Simulation summary

ordered Rb0.5Na0.5ZnAs (P-3m1, no. 164) was studied in GAM, where its formation energy equals -0.2 eV per atom.
Within SCAN+rVV10, NiPdIn4 (P4/mmm, no. 123) (remark: doubtful) is found to have a density of states within about 0.4 eV of the Fermi level of 0.358 states/eV per atom.
Within r2SCANh, Ga2Se2Te (I41md) is found to have a volume of 29 Å³ per atom. As measured, it has a volume of 28.26 Å³/atom (diffraction).
GeSe2 (C2221) (on the lattice of SiSe2) was studied in DD-r2SCANH, where its calculated smallest direct gap equals 2.424 eV. When unstrained GeSe2 (P21/c) is measured, the band gap is 2.5 eV (crystalline).